Computed values

formula  symmetry  case  experimental value  method  average volume per atom [Å3/atom]
SrMgS2O8  R-3, No. 148  -  -  MACE-MPA-0 (machine-learned potential)  12
Ag2ScGe  P4/mmm  -  -  HSE06  19
AuCOBr  Pmmn, No. 59  -  -  r2SCAN+D3(BJ)+SOC  24
SrCaSc4O8  F-43m  +2.25% biaxial strain in the (110) plane  -  HSE06  14
Ga5AlN6  P3m1, No. 156  -  -  PBEsol  11
tetradymite-type Bi2Te2Se  R-3m  -3% uniaxial strain along [1-100]  -  rVV10  34
Ba3SrGa4Si4  P-6m2  -2.25% uniaxial strain along [0001]  -  r2SCAN  26
Hf2AuCu  P4/mmm, No. 123  -  -  PET-OMAD-S (machine-learned potential)  18
KAgO  P4/nmm, No. 129  -  KAgO (I-4m2): volume = 22.34 Å³/atom (diffraction)  LDA  16
Fr2TlInCl6  Fm-3m, No. 225  -  -  HSE06  35
Cs2ThBr3Cl2I  Fmm2, No. 42  -  -  r2SCAN  41
Mg3HgTe4  P-43m, No. 215  -  -  PBEsol  34
SnGe2Pb5  R3m, No. 160  -  -  PBEsol  36
Ru5Ge  P-3m1  -  -  optPBE-vdW  14
Mo3TeS2Se3  Cm, No. 8  -  -  rVV10  21
In4GaP4As  Imm2, No. 44  -  -  HSE06  25